[BEEF-vdW] Cs1 Gd1 Te3 Zn1 [Cmcm] (remark: in its own antiferromagnetic order): magnetic moment per atom = 0.00 μ_B/atom
[r2SCAN] hcp Ho [P63/mmc] (remark: 4f moments left out): magnetic moment per atom = 0.59 μ_B/atom [measured: saturation moment per atom = 10.34 μB (low-temperature saturation magnetization)]
[vdW-DF-cx] Cl1 Cr1 O1 [Pmmn] (remark: in its own antiferromagnetic order): magnetic moment per atom = 0.00 μ_B/atom
[HSE06] Eu1 Mg2 Sb2 [P-3m1] (remark: in its own antiferromagnetic order): magnetic moment per atom = 0.00 μ_B/atom [measured: saturation moment per atom = 1.4 μB (trigonal CaAl2Si2-type, single crystal, in a saturating field, 1.8 K, isothermal magnetization up to 5.5 T)]
[r2SCAN+D4] Ni1 P1 S3 [C2/m] (remark: in its own antiferromagnetic order): magnetic moment per atom = 0.00 μ_B/atom
[B3LYP] C15 HfV2 [Fd-3m] (remark: in its own antiferromagnetic order): magnetic moment per atom = 0.00 μ_B/atom
[PBEsol] 312 MAX phase Ti3GeC2: magnetic moment per atom = 0.00 μ_B/atom
[MS2] C15 ScCo2: magnetic moment per atom = 0.45 μ_B/atom